In experiments on SrNb2O6 (P21/c), the band gap is 4.18 eV (powder, UV-vis diffuse reflectance absorption edge).
Task: estimate the DFT-r2SCAN result for orthorhombic strontium niobium oxide SrNb2O6 in Pbam.
Answer: r2SCAN gap without the coupling 3.12 eV

Q: What does DFT-r2SCAN give for orthorhombic Tl2CdBr3F in Immm?
A: The r2SCAN gap without the coupling is 2.91 eV.